LDA+U gives anatase titanium(IV) oxide ((100)-plane biaxial strain: +1.6%, cell clamped out of plane) a directional harmonic mean hole mass ⟨1/mh*⟩⁻¹ of 1.486 m_e. Measurements on unstrained TiO2 (anatase, I41/amd) find a hole mass of 0.8 m_e (298 K).

PET-MAD-S 1.6 (machine-learned potential) gives SrPbF4 in P4/mmm a softest optical mode frequency at q = 0 (negative if unstable) of 76.77 cm^-1.

HSE06@PBE gives a sheet of GeBi2SeTe3 (remark: doubtful: the step to a band edge, which was taken from another method's bands, may not hold here) an electron affinity of 4.00 eV.

MACE-MPA-0+D3(BJ) (machine-learned potential) gives In3AlP4 in P3m1 a volume of 24.4 A^3/atom.

PBE predicts that V9Mn3B8 in P2/m has a ΔHf of -0.70 eV per atom.

PBEsol gives C15 LaPt2 in Fd-3m a volume of 19.4 A^3/atom. In experiments on it, the volume is 19.43 Å³/atom (diffraction).

PET-OMat-S (machine-learned potential) predicts that Sc5Ge3 in P63/mcm has a ΔHf of -0.84 eV per atom.

MACE-MPA-0 (machine-learned potential) gives a sheet of CoSb2Te4 (-1.5% biaxial strain in its plane) an energy relative to the unstrained structure of 2.554 meV atom⁻¹ and a mean normal membrane stress (tension positive) of -1.334 N/m.

WC gives TiNbN2 in P4/mmm (remark: doubtful) an avg. Fermi velocity vF of 7.660 10⁵ m/s.

PBE+U predicts that Gd2Pt3Ga10 in P4/mbm has a volume of 18.3 A^3/atom.

PBE predicts that a sheet of AsSbSeTe2 has a theoretical minimum direct energy gap of 0.888 eV.

PET-OMat-S+D3(BJ) (machine-learned potential) predicts that Mg5Se4Te in I-4m2 has a ΔHf of -1.13 eV per atom.

PBEsol gives Pb2HfTaO6 in P4/mmm ((001) biaxial strain, ε = +0.5%) a volume of 13.6 A^3/atom.

PBE predicts that Ga5AlP6 in Cm (+2.25% shear deformation between [001] and [010]) has a mean NN distance of 2.374 angstrom, a min. Ga–1NN distance of 2.374 angstrom and a longest Ga–neighbour distance in the first coordination sphere of 2.395 angstrom.

PBE gives titanium orthosilicate in R-3m (under an applied pressure of 2 GPa) an electron effective mass of 1.25 m_e.

PBE+U gives Ba4Sc2Fe2O9 in Fmmm a maximum spin magnetic moment on a single atom of 3.620 μB.

LAK gives LaIr3 in R-3m a volume of 19.2 A^3/atom.

LDA gives epsilon-indium(II) selenide a theoretical band-gap energy of 0.19 eV. Experimentally, it has a band gap of 1.31 eV (4 K, near-band-edge photoluminescence peak).

PBE gives V9Au2Al in Pmmm a unit-cell parameter a of 4.842 angstrom, a length of lattice vector b of 4.854 angstrom and a c lattice constant of 14.54 angstrom.

PBE gives cubic perovskite SrNbO3 in Pm-3m ((001) biaxial strain, ε = +1.2%) (remark: doubtful: the k-mesh, or the interpolation on it, may be too coarse) a N(EF) of 0.259 states/eV per atom.

LDA predicts that Mg2CdHg2S5 in I-4m2 has a unit-cell parameter a of 4.076 angstrom, a c lattice constant of 28.24 angstrom, a volumetric mass density of 5.113 g/cm3 and a mean NN distance of 2.467 angstrom.

LAK gives LaBiAl2O6 in P42/mcm (remark: doubtful: it includes the strain energy of another functional's geometry) a ΔHf of -2.96 eV per atom.

HSEsol predicts that GeSi2O6 in C222 has a theoretical band-gap energy of 6.47 eV.

HSEsol gives a sheet of BP an electron affinity of 4.09 eV.

WC predicts that A15 Mo3Pt in Pm-3n (under uniaxial strain of -0.8% in the [111] direction) has a DOS near EF (about ±0.2 eV) of 1.008 states/eV per atom.

PBE predicts that palladium has a DOS near EF (about ±0.2 eV) of 2.250 states/eV per atom, an avg. Fermi velocity vF of 2.679 10⁵ m/s, a GH of 41.44 GPa, an aggregate Young's modulus Y (VRH) of 114.9 GPa, a C11 of 196.3 GPa and a C12 of 155.2 GPa. Measurements on it find a shear modulus of 46 GPa, a Young's modulus of 113 GPa (polycrystal, 291 K, cast, static or longitudinal vibrations), a C11 of 227 GPa (single crystal) and a C12 of 176.1 GPa (fcc).

PBEsol gives calcite-type gallium orthoborate ((0001) biaxial strain, ε = -1.2%) an energy relative to the unstrained structure of 4.220 meV atom⁻¹ and an average in-plane stress (tensile positive) of -6.227 GPa.

r²SCAN gives hafnium zirconate in P-4m2 (under an applied pressure of 6 GPa) (remark: doubtful) a directional harmonic mean hole mass ⟨1/mh*⟩⁻¹ of 1.198 m_e.

HSE06 predicts that ScGe2SbTe5 in P3m1 has a theoretical minimum direct energy gap of 0.661 eV.

r²SCAN gives WMoN2 in P-6m2 (P-6m2 ordering, 25% unlike pairs) a volume of 10.2 A^3/atom.

PBE gives BVO4 in I-4 (under an applied pressure of 4 GPa) an electron effective mass of 3.52 m_e.

PBE predicts that Sr2VPtO6 in P4/mmm has a magnetization M of 0.02 μ_B/atom.